Computed values

compound	symmetry	case	method	result	experiment
VNi2B12	C2/c	-	PBE	lattice parameter a 12.38 angstrom; b 5.554 angstrom; unit cell dimension c 7.909 angstrom; conventional-cell β 122.5 degrees	-
monoclinic CuIn4AuSn4	C2	-	PBEsol	lattice parameter a 6.462 angstrom; b 11.65 angstrom; unit cell dimension c 6.276 angstrom; theoretical density 8.394 g/cm³; average nearest-neighbour interatomic distance 2.749 angstrom; conventional-cell β 90.24 degrees	-
monoclinic MgSnGe2N4	Cm	pressurized to 10 GPa	r²SCAN	lattice parameter a 8.670 angstrom; b 5.474 angstrom; unit cell dimension c 5.020 angstrom; theoretical density 5.749 g/cm³; average nearest-neighbour interatomic distance 1.875 angstrom; shortest Mg–neighbor distance in the first coordination shell 2.028 angstrom	-
rhombohedral ordered Sn0.0625Ge0.1875Si0.75	R3m	-1.5% isotropic strain within the (0001) plane	r²SCAN	lattice parameter a 3.863 angstrom; unit cell dimension c 77.50 angstrom; theoretical density 3.351 g/cm³; average nearest-neighbour interatomic distance 2.366 angstrom; shortest Ge–neighbor distance in the first coordination shell 2.377 angstrom; d_max from Ge to its first coordination shell 2.406 angstrom	-
monoclinic zirconia	-	-	PBEsol	lattice parameter a 5.131 angstrom; b 5.215 angstrom; unit cell dimension c 5.297 angstrom; theoretical density 5.856 g/cm³; average nearest-neighbour interatomic distance 2.084 angstrom; conventional-cell β 99.58 degrees	a = 5.148, b = 5.203, c = 5.316 Å (on the paper's own axes), density = 5.68 g/cm³ (α, monoclinic, 293 K)
orthorhombic SnSi2O6	C222	-1.2% [010] uniaxial strain	PBEsol	lattice parameter a 5.222 angstrom; b 9.439 angstrom; unit cell dimension c 5.912 angstrom; theoretical density 3.087 g/cm³; average nearest-neighbour interatomic distance 1.654 angstrom; shortest Si–neighbor distance in the first coordination shell 1.616 angstrom	-
rhombohedral ordered AlAs0.5Sb0.5	R3m	-4.5% [0001] uniaxial strain	PBEsol	lattice parameter a 4.235 angstrom; unit cell dimension c 19.65 angstrom; theoretical density 4.093 g/cm³; average nearest-neighbour interatomic distance 2.492 angstrom; shortest As–neighbor distance in the first coordination shell 2.422 angstrom; d_max from As to its first coordination shell 2.524 angstrom	-
orthorhombic VMnB3	Cmcm	-	PBE	lattice parameter a 3.023 angstrom; b 17.89 angstrom; unit cell dimension c 2.973 angstrom	-